Computed values

## copper niobium sulfide (P-43m), constrained to the Cu3VS4 lattice
evGW@r2SCAN results
remark: doubtful: the step to a band edge, which was taken from another method's bands, may not hold here
calculated E_gap: 2.81 eV

## Gd2Zn2Cu (C2/m)
GGA-PBEsol results
total magnetic moment per atom: 2.93 μ_B/atom

## PbAuBiSe3 (P21/m)
PET-OMat-S (machine-learned potential) results
GH: 8.92 GPa
VRH-averaged elastic modulus E: 22.96 GPa
isotropic Poisson ratio (VRH): 0.288
isotropic aggregate VP: 1.919 km/s
shear sound speed (polycrystalline): 1.047 km/s
Debye temperature from elastic constants: 113.2 K

## Sn3PtS7Te (R3m), +3% uniaxial strain along [0001], other dimensions held
HLE17 results
remark: doubtful
CBM effective mass: 0.63 m_e

## Y4BiTe3 (Pmmm)
GGA-PBEsol results
V/N: 28.7 Å³/atom

## MoTaSe4 (C2/m)
r2SCAN+rVV10 results
enthalpy of formation: -0.70 eV per atom

## MgSiN2 (Cm)
vdW-DF-cx results
remark: doubtful
CBM effective mass: 0.49 m_e

## trimanganese silicide (Pm-3m)
LDA results
density of states within about 0.2 eV of the Fermi energy: 1.128 states/eV per atom
average vF: 2.296 10⁵ m/s
degree of spin polarisation around EF: 47.90 %
maximum site-projected spin moment: 1.405 μB
measured: Mn3Si (Fm-3m): ordered moment 1.72 μB (single crystal, for Mn, single-crystal neutron diffraction)

## ilmenite-type zinc metatitanate (R-3)
revTPSS results
directionally averaged hole effective mass (harmonic mean): 1.403 m_e

## PdPt2AgO6 (Cmmm)
GGA-PBEsol results
V/N: 11.5 Å³/atom

## YIr2Si2 (P4/nmm), +2.4% uniaxial strain along [001]
LDA results
density of states within about 0.2 eV of the Fermi energy: 0.544 states/eV per atom

## NiRh3Co4 (P4mm), uniaxially strained by -2.25% along [110]
MACE-MPA-0 (machine-learned potential) results
E_strained − E_unstrained: 3.869 meV per atom
uniaxial stress σ (positive in tension): -4.474 GPa

## Hf3Zr3PtSb2 (P-62m)
PET-OMat-S (machine-learned potential) results
V/N: 21.8 Å³/atom

## MnFe2PtNi2 (P2/m)
PET-OMat-S (machine-learned potential) results
bulk elastic modulus: 198 GPa

## NbMo3Se6Te2 (P3m1)
rev-vdW-DF2 results
calculated E_gap: 0.00 eV

## silicon tetrabromide (I-43m)
PBEsol+D3(BJ) results
remark: doubtful
CBM effective mass: 2.13 m_e